Computed values

compound  case  theory  remark  result  lab value
β-silicon nitride  arsenic atom occupying a silicon lattice site, charge state +1, free-carrier scattering neglected, defect concentration 1 × 10²⁰ cm⁻³, directionally averaged  HSE06 (partly with r2SCAN force constants) + T-matrix and Boltzmann transport  the same calculation in r2SCAN missed its lab check on dopants that give free carriers; the defect's scattering is probably a little low; this method makes the pure crystal's conductivity far too high; a defect's relative effect may be much too large  decrease in the lattice contribution to the thermal conductivity at 300 K 43 %  -
amorphous InGaZnO4  one He atom, at one cell's lowest site, centred 2.2 Å from the nearest atom of the undisturbed glass, closest contact He to O 2.32 Å  PBE0-D3(BJ) on r2SCAN+rVV10 geometries  not checked against measurements; a learned potential made the glass  dissolution energy (referenced to the free gas, negative if favorable) 0.35 eV  -
amorphous In-Ga-Zn oxide (In:Ga:Zn = 2:3:1)  Zn atom (bonded to 4 O; 3.46 Å from the defect) at an O vacancy holding two H (charge +2; as one H on metal and a hydroxyl; the missing O was bonded to 1 In and 2 Ga; nearest metals Ga at 2.0 Å, In at 2.0 Å, Ga at 2.5 Å, Zn at 3.5 Å and Ga at 3.5 Å)  LAK on r2SCAN geometries  such values missed their lab check; a learned potential made the glass  C_Q(⁶⁷Zn) 24.6 MHz  -
wurtzite-structure Al₀.₆₇Sc₀.₃₃N with 2.08% of its cation sites occupied by Y  fully relaxed, single Al₃₁Sc₁₆YN₄₈ SQS  DFT (LDA)  the same calculation in r2SCAN+rVV10 missed its lab check  electromechanical coupling coefficient k_t² 27.0 %  -
rock-salt indium monotelluride  -  DFT (PBEsol)  without dispersion, so weakly bound layers or chains may lie too far apart  cell parameter a 6.161 angstrom  a = 6.18 Å (cubic rocksalt, 300 K, powder X-ray diffraction)
wurtzite-structure Al₀.₇₅Sc₀.₂₅N with 8.33% of its cation sites occupied by B  (0001) layer, +2% biaxial strain, one quasi-random Al₃₂Sc₁₂B₄N₄₈ structure, lowest polarization-inversion path found with no constraint on the path, 48 formula units  r2SCAN+rVV10  -  transition-state volume per cation 22.27 Å³; saddle-point c/a ratio 1.471; computed band gap (at the transition state) 2.85 eV  -
stage-1 rubidium graphite  r²SCAN geometry, a < b < c setting  r2SCAN+SOC + Boltzmann transport with a constant mean free path  not checked against measurements  three-axis average of the transverse orbital MR at a field-mean free path product of 100 T nm 1.5 %; three-axis average of the transverse orbital MR at a field-mean free path product of 1000 T nm 51 %; longitudinal orbital MR (three-axis average, field × mean free path = 100 T nm) 0.82 %; longitudinal orbital MR (three-axis average, field × mean free path = 1000 T nm) 22 %  -
amorphous Al₂O₃ film surface with an areal OH density of 7.2/nm²  reaction O-H* + WOCl4 → O-WOCl3* + HCl, surface cell area 1.11 nm²  HSE06-D3(BJ)//r2SCAN+rVV10  r2SCAN+rVV10 missed its lab check on barriers; a higher saddle may lie on the way; one patch of a glass that a learned potential made; other bonds change too; the slab has a lower form  ΔE_TS (vs. separated reactants) -1.50 eV  -